KCaHfNbO₆ (F4̄3m) was studied in DFT-PBEsol, where its average volume per atom equals 13.1 A^3/atom.
Within optB88-vdW, ScBN2 (Cmm2) is found to have an electronic DOS in a window of about ±0.2 eV centered on the Fermi energy of 0.218 states/eV per atom and a ⟨v_F⟩ of 3.148 10⁵ m/s.
In2Al5AsSb4P2 (Cm) (+0.5% uniaxial strain along [100]) was studied in DFT-PBEsol, where its average volume per atom equals 26.8 A^3/atom.
Within DFT-PBEsol, MoSi2-type Au₂Al (I4/mmm) (pressure: 12 GPa) (remark: without LO-TO splitting) is found to have a highest optical phonon frequency at Γ of 244 cm^-1.
Within DFT-PBEsol, antifluorite dimagnesium stannide (Fm3̄m) is found to have an a of 6.734 Å, a mass per unit volume of 3.639 g/cm³ and a mean NN distance of 2.916 Å. As measured, it has a = 6.784 Å (antifluorite) and a density of 3.53 g/cm³ (antifluorite).
ordered Sr₀.₅Ca₀.₅ZrO₃ (Fm3̄m) was studied in DFT-PBEsol, where its mass per unit volume equals 4.852 g/cm³, its mean NN distance equals 2.226 Å, its a equals 8.223 Å and its average of the 6 shortest interatomic distances from the Zr site equals 2.056 Å.
GeSiO4 (Cmmm) was studied in mBJ, where its calculated minimum direct energy gap equals 4.821 eV.
KFeSSe (Cc) was studied in WC (remark: not the ground state), where its electronic DOS in a window of about ±0.2 eV centered on the Fermi energy equals 0.489 states/eV per atom, its spin polarisation near the Fermi level equals 48.39 % and its maximum site-projected spin moment equals 2.130 μB.
trigonal elemental selenium (+0.5% equibiaxial strain in (0001)) was studied in r2SCAN+rVV10, where its strain-induced change in total energy equals -0.012 meV atom⁻¹ and its average of the two in-plane principal stresses (tension taken as positive) equals 0.105 GPa.
LaLuIn₂O₆ (R32) was studied in DFT-PBEsol (remark: doubtful), where its directionally averaged hole effective mass (harmonic mean) equals 1.291 m0.
ordered Ca₀.₅Sr₀.₅O₂ (I422) was studied in DFT-PBE, where its calculated band gap equals 2.56 eV.
ordered GaTe₀.₅Se₀.₅ (P3̄m1) (-3.6% [0001] uniaxial strain) was studied in MACE-MPA-0+D3(BJ) (machine-learned potential), where its average volume per atom equals 26.4 A^3/atom.
Within DFT-PBEsol, Cu₂CdSnO₄ (C2/m) (+1% equibiaxial strain in (001)) is found to have a strain-induced change in total energy of 1.677 meV atom⁻¹ and an average of the two in-plane principal stresses (tension taken as positive) of 2.217 GPa.
Within DFT-PBE, Ba₃Zr₂SnO₉ (P4/mmm) is found to have an electron band mass of 0.43 m0.
Within PBE+rVV10L, MnNi₂Zn (Pmmm) (shear strain of +1.5% between the [010] and [100] directions) is found to have a total magnetic moment per atom of 1.08 Bohr magnetons per atom.
Ag₅Pb₂O₆ (P3̄1m) (shear strain of +4.5% between the [0001] and [112̄0] directions) was studied in DFT-PBEsol, where its calculated band gap equals 0.00 eV. Experiment gives unstrained Ag5Pb2O6 (P-31m) a band gap of 0 eV (a metal, no gap).